Simulation summary

1. trigonal PbRuPAs (P3m1): DFT (LDA) formation energy from the elements 0.13 eV atom⁻¹
2. B20 CoSi (P213): GFN1-xTB (tight binding) bulk modulus K 195 GPa [measured: bulk modulus 207 GPa]
3. MoTe2, 2D sheet: DFT (PBE) in-plane ⟨Y_2D⟩ 78.80 N/m
4. monoclinic CoNiAl2 (P2/m), -0.75% biaxial strain in the (010) plane: MACE-MPA-0 (machine-learned potential) energy difference ΔE with respect to the unstrained lattice 1.197 meV per atom, average in-plane stress (tensile positive) -2.092 GPa